DFT results

Crystal & Symmetry & System & Method & Remark & Result & measured \\
\hline
ordered Ta$_{0.75}$Nb$_{0.25}$Si & Pmmm, No. 47 & - & DFT-LDA & doubtful: it includes the strain energy of another functional's geometry & formation energy -0.10 eV per atom & - \\
TaMo & Cmmm, No. 65 & - & PET-MAD-S 1.6 (machine-learned potential) & without LO-TO splitting & highest zone-center phonon 188 cm⁻¹ & - \\
YSc$_3$Al$_2$N$_6$ & Cm, No. 8 & - & DFT (PBE) & - & lattice constant a 13.42 Å; lattice constant b 3.237 Å; lattice constant c 6.575 Å; density 4.338 g/cm³; mean distance to the nearest neighbour 2.059 Å; β of the conventional cell 104.1 ° & - \\
wurtzite zinc sulfide & - & under biaxial strain of -0.8% in the (0001) plane & WC & - & energy relative to the unstrained cell 0.967 meV/atom; mean in-plane stress, positive in tension -1.020 GPa & - \\
Ga$_2$Al$_4$As$_3$Sb$_3$ & Cm, No. 8 & under biaxial strain of +0.75% in the (100) plane & PET-OMAD-S (machine-learned potential) & - & energy relative to the unstrained cell 0.724 meV/atom; mean in-plane stress, positive in tension 0.600 GPa & - \\
CsCl-type LiPd & Pm$\bar{3}$m, No. 221 & - & SevenNet-l3i5 (machine-learned potential) & - & volume 13.5 Å³ per atom & volume 13.31 Å³/atom (diffraction) \\
double perovskite LiLa$_2$RuO$_6$ & - & under biaxial strain of +1.5% in the (100) plane & DFT (PBE) & not the ground state & largest spin moment on one atom 1.911 μB; energy relative to the unstrained cell 2.786 meV/atom; mean in-plane stress, positive in tension 2.613 GPa & unstrained LiLa2RuO6 (P21/c): ordered moment 2.2 μB (for Ru, give or take 0.2, by neutron diffraction) \\
ordered Hf$_{0.5}$Zr$_{0.5}$NbSi$_2$ & Pmm2, No. 25 & - & DFT (r2SCAN) & - & density 6.950 g/cm³; mean distance to the nearest neighbour 2.627 Å; lattice constant a 3.662 Å; lattice constant b 7.533 Å; lattice constant c 4.918 Å; mean distance from the Nb site to its 10 nearest neighbours 2.805 Å & - \\
GeSi3 & P3m1 & - & GFN1-xTB (tight binding) & - & lowest optical phonon at the zone centre (negative if imaginary) 76.76 cm⁻¹ & - \\
HfNbTi$_2$Si$_4$ & Pmmm, No. 47 & under biaxial strain of +2% in the (001) plane & DFT (PBE) & - & density of states within about 0.2 eV of the Fermi level 0.583 states/eV per atom & - \\
Co$_4$Ga$_2$O$_7$ & P6$_3$/mmc, No. 194 & - & PBE+U & - & largest spin moment on one atom 2.670 μB & - \\
diamond-cubic germanium & - & - & rev-vdW-DF2 & - & bulk modulus 57 GPa & bulk modulus 75 GPa (diamond, 300 K) \\
GeBi$_2$Se$_2$Te$_2$ & - & 2D sheet & rVV10 & - & mean distance to the nearest neighbour 2.957 Å; height between the outermost atoms 11.18 Å; lattice constant a 4.251 Å; mean distance from the Bi site to its 6 nearest neighbours 3.138 Å & - \\
NiIn$_2$ & P$\bar{3}$m1, No. 164 & - & DFT (PBEsol) & - & volume 18.8 Å³ per atom & - \\
V$_6$PN$_2$ & P312, No. 149 & - & DFT (r2SCAN) & - & density of states within about 0.2 eV of the Fermi level 0.593 states/eV per atom & - \\
rutile-type silica & - & - & PET-OMat-S (machine-learned potential) & - & elastic constant C44 228.8 GPa; Poisson's ratio (Hill average) 0.201; longitudinal speed of sound in a polycrystal 11.32 km/s; transverse speed of sound in a polycrystal 6.925 km/s; elastic Debye temperature 1136 K & C44 252 GPa (stishovite (rutile structure), 298 K), Poisson's ratio 0.217 (stishovite, 298 K, isotropic aggregate average from single-crystal elastic constants), longitudinal speed of sound 11.78 km/s (stishovite, polycrystal, 298 K, ultrasonic interferometry), transverse speed of sound 7.17 km/s (at room temperature, by ultrasonic measurement, on a sintered polycrystal), Debye temperature 1217 K (stishovite, 298 K, from elastic constants, from room-temperature elastic moduli) \\